Within GGA-PBEsol, the C1 Ge1 Pb2(101̄0) surface (space group P6₃mc) (t_film = 7.1 Å) (remark: doubtful: it includes the strain energy of another functional's geometry) is found to have a surface energy of 0.51 J/m2.

Within PBE+D3(BJ), a 2D form of paraguanajuatite (bismuth triselenide) (thickness of 2 layers) is found to have an ionization potential of 5.58 eV.

A 2D form of CrSe₂ (chromium diselenide) was studied in r²SCAN, where its work function equals 6.09 eV.

the Hf1 O4 Sn1(110) surface (space group I4₁md) (t_film = 9.7 Å) was studied in GGA-PBE, where its electron affinity equals 5.52 eV.

the Ir1 O4 W1(001) surface (space group P2₁/c) (t_film = 7.8 Å) was studied in r²SCAN (remark: doubtful: it includes the strain energy of another functional's geometry), where its surface energy equals 1.55 J/m2.

Within GGA-PBE, a (001)-oriented slab of O5 Sc2 Sn1 (~10 Å thick, indexed on the ordered crystal's axes) is found to have an electron affinity of 2.04 eV.

Within GGA-PBEsol, Al6 Nb1 W1 (space group P4/mmm) (remark: doubtful) is found to have a density of states within about 0.4 eV of the Fermi level of 0.369 states/eV per atom.

bronze-phase titania was studied in GGA-PBE, where its lattice constant a equals 12.27 Å, its lattice constant b equals 3.755 Å and its lattice constant c equals 6.625 Å. Measurements on TiO2 (C2/m) find a = 12.179, b = 3.741, c = 6.525 Å (powder, diffraction, on the paper's own axes).

Within GGA-PBE, the (111) surface of K2PtCl6-type rubidium hexachlorotitanate(IV) (t_film = 5.9 Å) is found to have an ionization potential of 6.77 eV.

Within GGA-PBEsol, the (11-20) surface of Ge5Si (space group P3m1) (8.1 Å film, hydrogen-capped) is found to have an ionization potential of 4.49 eV.

SrCaO2 (space group R-3m) was studied in HSE, where its computed widest gap near the Fermi level equals 4.926 eV and its computed gap between filled and empty levels equals 4.926 eV.

Within GGA-PBEsol, the (11-20) surface of MnVC2 (space group P-6m2) (5.4 Å film) (remark: doubtful) is found to have a mean distance to the nearest neighbour of 1.908 Å, a distance between the film's outermost nuclei of 3.980 Å and a shortest distance between two atoms of 1.836 Å.

the chalcopyrite copper gallium selenide(110) surface (t_film = 8.0 Å) was studied in LDA, where its electron affinity equals 4.48 eV. When CuGaSe2 (I-42d) is measured, the electron affinity is 4 eV.

Within GGA-PBE, ordered Pt₅CdAs₀.₅P₀.₅ (space group I4/mmm) is found to have a density of 16.46 g/cm³, a mean distance to the nearest neighbour of 2.572 Å, a lattice constant a of 5.666 Å, a lattice constant c of 14.34 Å, a mean distance from As to its 8 nearest neighbours of 2.516 Å and a mean distance from P to its 8 nearest neighbours of 2.462 Å.

Within GGA-PBEsol, a neutral ruthenium monovacancy (V_Ru) in SrRuO₃ (monostrontium ruthenate) (space group Cmcm) (pure-element reservoirs, 30-atom supercell) is found to have a formation energy of 2.56 eV.

Within HSE06@PBE, Hf3ZrO8 (space group Amm2) is found to have a computed widest gap near the Fermi level of 6.383 eV and a computed gap between filled and empty levels of 6.383 eV.

the ordered Zr₀.₅Ti₀.₅O₂(100) surface (space group I4̄m2) (t_film = 7.8 Å) was studied in GGA-PBEsol, where its ionization potential equals 6.85 eV.

Within MS2, Cl substituting for S in CuBS2 (space group I-42d) (1 in 16) (remark: doubtful: it includes the strain energy of another functional's geometry) is found to have a substitution energy of 1.65 eV.

Within LDA, Cd4 Mg1 Se6 Zn1 (space group Pm) is found to have a computed widest gap near the Fermi level of 0.772 eV and a computed gap between filled and empty levels of 0.772 eV.

A neutral hafnium monovacancy (V_Hf) (site 1 of 4) in Hf1 S1 Se1 (space group P3m1) (supercell size: 36 atoms) was studied in PBE0@PBE, where its computed widest gap near the Fermi level equals 1.607 eV and its computed gap between filled and empty levels equals 1.607 eV.

Al3Ag (space group Pm-3m) was studied in PBE+D3(BJ)+SOC, where its density of states within about 0.4 eV of the Fermi level equals 0.375 states/eV per atom.

Pb1 S1 Sn1 Te1 (space group R3m) was studied in HSE (remark: doubtful: the step to a band edge, which was taken from another method's bands, may not hold here), where its computed band gap equals 0.59 eV.

the wurtzite aluminium phosphide(101̄0) surface (space group P6₃mc) (t_film = 13.4 Å) was studied in PBE+D3(BJ), where its computed smallest direct gap equals 1.925 eV. As measured, bulk AlP (zincblende, F-43m) has a smallest direct gap of 3.62 eV (300 K, excitonic gap, photoluminescence).

A neutral S-on-W antisite in WMoS2Se2 (space group P3m1) (24-atom cell) was studied in PBE+D3(BJ), where its mean outward shift of the defect site's first shell of neighbours equals 0.080 Å and its largest shift of a host atom equals 0.140 Å.

Within r²SCAN, high quartz (silicon dioxide) (remark: doubtful: it includes the strain energy of another functional's geometry) is found to have a formation energy of -3.05 eV/atom. Experimentally, SiO2 (phase not stated) has a formation enthalpy of -910.9 kJ/mol, or -3.147 eV/atom (298 K).

Within RPBE, a (0001) film of In2O3 (about 10 Å thick, with Y for the outermost In) is found to have an electron affinity of 1.73 eV.

Within HSE06@PBE, the Al1 Ga1 O3(0001) surface (space group R3̄) (t_film = 13.4 Å) is found to have a computed band gap of 5.27 eV. In the lab, Al1 Ga1 O3 (alloy, R-3c) shows a band gap of 6.45 eV (film, XPS energy-loss onset).

α-germanium monoselenide was studied in HSE06@PBE, where its computed smallest direct gap equals 1.463 eV. Measurements on it find a smallest direct gap of 1.21 eV (orthorhombic layered, 300 K, photoreflectance).

Platinum on the copper site (Pt_Cu) in MgCu₂ Laves phase (1-in-16 replacement) was studied in GGA-PBE, where its substitution energy equals -1.20 eV.

Within GGA-PBE, Y3TlZnAsP3 (space group R3m) is found to have a density of 4.224 g/cm³, a mean distance to the nearest neighbour of 2.650 Å, a lattice constant a of 9.303 Å, a lattice constant c of 11.09 Å, a mean distance from P to its 4 nearest neighbours of 2.659 Å and a mean distance from As to its 4 nearest neighbours of 2.760 Å.

Within r2SCAN+rVV10, WMoTe4 (space group Cm) is found to have a volume of 25.9 Å³/atom.

the O2 Sn1 Sr1(010) surface (space group P2₁/m) (t_film = 6.6 Å) was studied in GGA-PBEsol, where its ionization potential equals 3.96 eV.